Calculated properties

## YCrF$_{6}$ [R$\bar{3}$], on the lattice of BiCrF6
PBEsol results
remark: without LO-TO splitting
highest-frequency Γ mode without LO–TO splitting: 618 cm⁻¹

## Hg$_{4}$ZnSe$_{2}$Te$_{3}$ [R3m], -1% biaxial strain in the (11-20) plane
PET-OMat-S+D3(BJ) (machine-learned potential) results
remark: without LO-TO splitting
highest-frequency Γ mode without LO–TO splitting: 180 cm⁻¹

## InAl$_{4}$PAs$_{4}$ [R3m]
r²SCAN results
remark: without LO-TO splitting
highest-frequency Γ mode without LO–TO splitting: 437 cm⁻¹

## TiPt$_{6}$Pd [P4/mmm], +2% biaxial strain in the (001) plane, other dimensions held
r²SCAN results
remark: without LO-TO splitting
highest-frequency Γ mode without LO–TO splitting: 175 cm⁻¹

## Hg$_{2}$GeSiAs$_{4}$ [I$\bar{4}$], -1% uniaxial strain along [001]
SOGGA results
remark: without LO-TO splitting
highest-frequency Γ mode without LO–TO splitting: 371 cm⁻¹

## Sc$_{2}$PBi [P6$_{3}$/mmc], at 2 GPa
PBEsol results
remark: without LO-TO splitting
highest-frequency Γ mode without LO–TO splitting: 352 cm⁻¹

## MgZnSe2 [R3m]
optPBE-vdW results
remark: without LO-TO splitting
highest-frequency Γ mode without LO–TO splitting: 285 cm⁻¹

## Pb$_{2}$TaO$_{4}$ [I4/mmm], at 2 GPa
optB88-vdW results
remark: without LO-TO splitting
highest-frequency Γ mode without LO–TO splitting: 583 cm⁻¹

## Zn$_{3}$TeN$_{4}$ [I$\bar{4}$2m]
HSE06 results
remark: without LO-TO splitting
highest-frequency Γ mode without LO–TO splitting: 718 cm⁻¹

## Ba2MgO2I2 [I4/mmm]
SevenNet-0 (machine-learned potential) results
remark: without LO-TO splitting
highest-frequency Γ mode without LO–TO splitting: 371 cm⁻¹

## Mn4GaAl [Cmmm], -3.6% biaxial strain in the (001) plane
PET-OMat-S (machine-learned potential) results
remark: without LO-TO splitting
highest-frequency Γ mode without LO–TO splitting: 417 cm⁻¹

## InB3N2Sb2 [P-4m2]
PBEsol results
remark: without LO-TO splitting
highest-frequency Γ mode without LO–TO splitting: 685 cm⁻¹

## Lu2ZnTiO6 [R-3]
r²SCAN results
remark: without LO-TO splitting
highest-frequency Γ mode without LO–TO splitting: 717 cm⁻¹

## PtAu$_{2}$ [C2/m], +2.4% uniaxial strain along [100]
CHGNet 0.3.0 (machine-learned potential) results
remark: without LO-TO splitting
highest-frequency Γ mode without LO–TO splitting: 113 cm⁻¹

## MnCu4In [F-43m]
HSE06 results
remark: without LO-TO splitting
highest-frequency Γ mode without LO–TO splitting: 304 cm⁻¹

## PN$_{2}$Cl$_{5}$ [P1]
rev-vdW-DF2 results
remark: without LO-TO splitting
highest-frequency Γ mode without LO–TO splitting: 2329 cm⁻¹

## MgAg$_{2}$SnS$_{4}$ [P$\bar{4}$2m]
PBEsol results
remark: without LO-TO splitting
highest-frequency Γ mode without LO–TO splitting: 340 cm⁻¹

## TaAgCu$_{2}$ [P4/mmm]
PBEsol results
remark: without LO-TO splitting
highest-frequency Γ mode without LO–TO splitting: 222 cm⁻¹

## MgLuNO [P4/mmm]
MACE-MPA-0 (machine-learned potential) results
remark: without LO-TO splitting
highest-frequency Γ mode without LO–TO splitting: 490 cm⁻¹

## AuZnIn [F$\bar{4}$3m]
PET-OMAD-S (machine-learned potential) results
remark: without LO-TO splitting
highest-frequency Γ mode without LO–TO splitting: 145 cm⁻¹

## In$_{5}$P$_{3}$As$_{2}$ [R3m]
PET-MAD-S 1.6 (machine-learned potential) results
remark: without LO-TO splitting
highest-frequency Γ mode without LO–TO splitting: 328 cm⁻¹

## Rb$_{3}$YCl$_{6}$ [R$\bar{3}$], on the lattice of Rb3YBr6
PBEsol results
remark: without LO-TO splitting
highest-frequency Γ mode without LO–TO splitting: 239 cm⁻¹

## LaInF$_{6}$ [Fm$\bar{3}$m]
SevenNet-l3i5 (machine-learned potential) results
remark: without LO-TO splitting
highest-frequency Γ mode without LO–TO splitting: 591 cm⁻¹

## rhombohedral tungsten disulphide, +3.6% shear strain between [11-20] and [1-100]
HSE06+D3 results
remark: without LO-TO splitting
highest-frequency Γ mode without LO–TO splitting: 457 cm⁻¹
experimental value: WS2 (P63/mmc): highest zone-centre phonon = 438 cm⁻¹ (at 300 K, by infrared reflectance, on a pressed pellet)